With LDA, we obtain for Cd3CSe (space group Pmmm) a lowest q = 0 optical phonon frequency ν_opt (minus sign if imaginary) of -55.40 cm^-1.
With PBEsol, we obtain for HfTi₂CN₂ (space group P3̄m1, trigonal) a (ρλ)_c of 13.15 10⁻¹⁶ Ω m².
With MACE-MPA-0 (machine-learned potential), we obtain for MgSc₂V₂Cd (space group Cmmm, orthorhombic) ((001)-plane biaxial strain: +2.4%) a V/N of 20 Å3/atom.
With GFN1-xTB (tight binding), we obtain for SnSi4C5 (space group R3m) (remark: without LO-TO splitting) a highest Γ-point phonon frequency of 862 cm^-1.
With PBE+D3(BJ), we obtain for Sb₄S₃Te₃ (space group Cm, monoclinic) a V/N of 28 Å3/atom.
With PBE, we obtain for MgTe₃ (space group P4̄2₁m, tetragonal) a calculated E_g^dir of 0.632 eV.
With PBEsol, we obtain for antiperovskite Mn₃PdN (space group Pm3̄m, cubic) (remark: not the ground state) a magnetic moment of 1.8 Bohr magnetons per atom.
Calculations on BaSrHfSnO₆ (space group P4/nmm, tetragonal) with SevenNet-0 (machine-learned potential) yield a modulus of rigidity (Hill average) of 89.69 GPa, an E_VRH of 224.5 GPa, a C11 of 264.8 GPa, a C12 of 99.25 GPa, a C13 of 84.32 GPa and a C33 of 290.9 GPa.
With GLLB-SC, we obtain for a nanosheet of WMoS₃Se (uniaxial strain ε_yy = +1.6%, y in-plane and ⊥ shortest lattice vector) a conduction-band effective mass of 0.37 m_0.
With SevenNet-0 (machine-learned potential), we obtain for Li₁₆Sb₂N₈O (space group R3̄, rhombohedral) a bulk elastic modulus of 73 GPa.
With PBE, we obtain for TlAl2P3 (space group I-4m2) an enthalpy of formation of -0.3 eV atom⁻¹.
When unstrained ZnS (F-43m) is measured, the highest zone-centre phonon is 277 cm⁻¹ (Raman scattering at room temperature). Calculations on zinc-blende ZnS (space group F-43m) (+4.5% shear strain between [110] and [001]) with Stillinger-Weber (force field) (remark: without LO-TO splitting) yield a highest Γ-point phonon frequency of 475 cm^-1.